Crystal, Space group, Case, Functional, V/N [Å^3/atom], measured
V3Ag2S6Te, P-62m, "ε_[1-100] = +1.2%, uniaxial", PBEsol, 17, "unstrained V3Ag2S6Te (P-62m): volume 17.74 Å³/atom (293 K, diffraction)"